Calculations on Al3 As2 Ga2 P3 [Imm2, no. 44] (pressurized to 1 GPa) with PET-OMat-S (machine-learned potential) yield a volume of 21.6 Å³ per atom. Calculations on C1 O1 Zr2 [R$\bar{3}$m, no. 166] (pressurized to 2 GPa) with LDA yield a volume of 12.0 Å³ per atom. Calculations on Cu2 O1 [Pn$\bar{3}$m, no. 224] (+1.5% [111] uniaxial strain) with PET-OMAD-S (machine-learned potential) yield a volume of 12.5 Å³ per atom. As measured, unstrained Cu2 O1 (Pn-3m) has a volume of 12.97 Å³/atom (diffraction). With BEEF-vdW, we obtain for Al2 Mo1 Rh3 [P4/mmm, no. 123] a volume of 14.1 Å³ per atom. With HSE06, we obtain for TiNb5W2Al4 [I4mm] a volume of 16.5 Å³ per atom. Calculations on Cu2 Hf1 Rh4 Zr5 [I4mm, no. 107] (+3% biaxial strain parallel to (110)) with r2SCAN yield a volume of 17.7 Å³ per atom. Calculations on Ga1 Ge1 Zr6 [P$\bar{6}$m2, no. 187] with PBEsol yield a volume of 19.8 Å³ per atom. With PET-OMat-S (machine-learned potential), we obtain for A15 Ti$_3$Au a volume of 16.7 Å³ per atom. Measurements on it find a volume of 16.54 Å³/atom (diffraction).